Crystal	Symmetry	System	Method	Remark	Result	experiment
Cs₄CuAg₃O₄	Fmm2	-	r²SCAN+D3(BJ)	-	volume 25.8 Å³/atom	-
NaLaSe₂	R-3m	-	r2SCAN	-	lattice parameter a 4.371 Å; length of lattice vector c 20.74 Å	a = 4.35, c = 20.808 Å (powder X-ray diffraction)
RhCo	P4/mmm	(101) surface, 10.5 Å film	LDA	-	net spin moment 1.05 μB/atom	-
SrGaP	Pnma	(010) face, t_film = 9.1 Å	HISS+SOC	-	conduction band minimum below the vacuum level 3.29 eV	-
RhPd₈	I4/mmm	(110) face, t_film = 17.4 Å	vdW-DF2	-	computed E_g 0.00 eV	-
bismuth(III) selenide	R-3c	Sn_Bi, substitution level 1/12	TM	doubtful: the moment doesn't fit the electron count, so bands are partly filled on this k-mesh	total spin magnetic moment of the cell 0.556 Bohr magnetons; highest spin magnetic moment among all atomic sites 0.102 Bohr magnetons	-
Mg₃Cd₂ZnS₆	P3m1	Hᵢ⁰, 48-atom supercell	HSE06	-	computed largest energy gap near the Fermi level 1.854 eV; computed ε(lowest unoccupied) − ε(highest occupied) 0.000 eV	-
Ti₂Ru₃Ir₃Al₄	Imm2	Co_Ir (next to 6 Al, 4 Ir, 2 Ru and 2 Ti), substitution level 1/6	MACE-MPA-0 (machine-learned potential)	-	substitution energy 0.93 eV	-
NbMnCoGa	F-43m	-	r2SCAN	doubtful: it includes the strain energy of another functional's geometry	formation energy per atom -0.16 eV per atom	-
SnTe	Pnma	-	r²SCAN+rVV10	-	computed E_g 0.32 eV	SnTe (phase not stated): band gap = 0.3 eV (8e+20 carriers per cm³, 4.2 K, p-type, tunnelling)
Nb5AlSn2	I4/mcm	(101) surface, 11.6 Å film	HISS	-	electron work function 4.11 eV	-
strontium zinc oxide	P3₁21	P_O, substitution level 1/18	r²SCAN+D3(BJ)-ATM	-	total spin magnetic moment of the cell 1 Bohr magnetons; highest spin magnetic moment among all atomic sites 0.373 Bohr magnetons	-
La₃Rh₂AgIn₃	P31m	La_In⁰, relative to the pure elements, supercell of 27 atoms	HSE06	doubtful: it includes the strain energy of another functional's geometry	E_f 0.81 eV	-
Sr₂SeBr₂	R-3m	-	r2SCAN	-	average electron effective mass 0.71 mₑ	-
ordered Cd₀.₈Hg₀.₂S₀.₄Se₀.₆	Cm	-	r2SCAN	-	volume 27.6 Å³/atom	-
spinel MgV2O4	Fd-3m	Cr substituting for Mg, 1 in 4	LDA	not the ground state	DOS within ~0.4 eV of E_F 0.748 states/eV per atom; spin polarisation near the Fermi level 64.14 %; total spin magnetic moment of the cell 18.15 Bohr magnetons; highest spin magnetic moment among all atomic sites 3.372 Bohr magnetons	-